1. SnS (tin monosulfide), atomically thin sheet: PBE ionisation energy 4.48 eV
2. half-Heusler ErAuSn: PBEsol density of states N(E) averaged over approximately EF ± 0.2 eV 2.787 states/eV per atom, Fermi velocity averaged over the Fermi surface 0.714 10⁵ m/s, DOS spin polarization near EF -89.91 %, highest spin moment of any atom 2.564 μB
3. MoGeSi [Cm]: MACE-MPA-0 (machine-learned potential) Hill-averaged shear modulus GH 149.8 GPa, modulus of elasticity (Hill average) 355.5 GPa
4. HfZrO4 [Pmmn]: SevenNet-l3i5+D3(BJ) (machine-learned potential) cell volume per atom 11.3 Å^3/atom
5. AlBNP [P3m1]: rev-vdW-DF2 heat of formation -0.40 eV per atom
6. Cs3CuCoO4 [Cmcm]: r²SCAN total magnetic moment per atom 0.33 μB/atom
7. AlCl3 (aluminum chloride), atomically thin sheet, -1% biaxial strain in its plane: PET-MAD-S 1.6+D3(BJ) (machine-learned potential) softest optical mode frequency at q = 0 (negative if unstable) 119.1 cm^-1
8. BaSi2 [P4332]: PBE ρ 4.149 g/cm^3, mean nearest-neighbour distance 2.777 Å, length of lattice vector a 6.766 Å, closest interatomic contact involving barium 3.408 Å; vs measured: a = 6.715 Å; BaSi2 (orthorhombic BaSi2 type, Pnma): density 3.54 g/cm³
9. NiPSe3 (nickel phosphorus triselenide) [R3], +1.5% biaxial strain in the (0001) plane, other dimensions held: LDA total magnetic moment per atom 0.00 μB/atom
10. diamond-cubic silicon [Fd-3m], at 1.5 GPa: MACE-MPA-0 (machine-learned potential) cell volume per atom 20.1 Å^3/atom; vs measured: Si (Fd-3m) at ambient pressure: volume 20.02 Å³/atom (diffraction)
11. Sr2FeNiO5 [Fmm2]: PBE+U cell volume per atom 14.0 Å^3/atom
12. SrMnO3 [Pm-3m]: HSE06 (remark: not the ground state) highest spin moment of any atom 2.761 μB; vs measured: ordered moment 2.6 μB (for Mn, 77 K, neutron diffraction)
13. Cr2SbTe [P-6m2], +2.4% biaxial strain in the (0001) plane, other dimensions held: SevenNet-0 (machine-learned potential) E(ε) − E(0) 7.856 meV per atom, ⟨σ∥⟩ (tension positive) 2.339 GPa
14. Re2AgGa [P4/mmm], at 8 GPa: PBE density of states N(E) averaged over approximately EF ± 0.2 eV 0.825 states/eV per atom, Fermi velocity averaged over the Fermi surface 4.509 10⁵ m/s
15. InGaP2 [P-4m2]: HSEsol calculated smallest direct gap 1.767 eV; vs measured: Ga0.5In0.5P (alloy, F-43m): band gap 1.9 eV (298 K, direct, random alloy (disordered Ga/In))
16. HfNb2N3 [P-3m1]: PET-OMAD-S (machine-learned potential) cell volume per atom 10.8 Å^3/atom